Calculated properties

compound & symmetry & functional & volume [Å³/atom] & experimental value \\
\hline
Lu4S3O4 & Amm2 & r²SCAN+D3(BJ) & 15.7 & - \\
hexagonal La2CSe & P63/mmc & r²SCAN+D3(BJ)-ATM+SOC & 24.8 & - \\
B2Si3GeP2 & C2 & HSE06 & 15.5 & - \\
Cr3Si-type trimolybdenum silicide & - & PBEsol & 14.4 & volume = 14.64 Å³/atom (diffraction) \\
K2ThSb2 & P-3m1 & r²SCAN & 38.0 & - \\
A15 IrTi3 & - & MS-PBEl & 15.6 & volume = 15.64 Å³/atom (diffraction) \\
Sn2GeSi5 & P3m1 & LDA & 23.5 & - \\
monoclinic Pt3Ir6ZrHf2 & C2/m & AM05 & 15.2 & - \\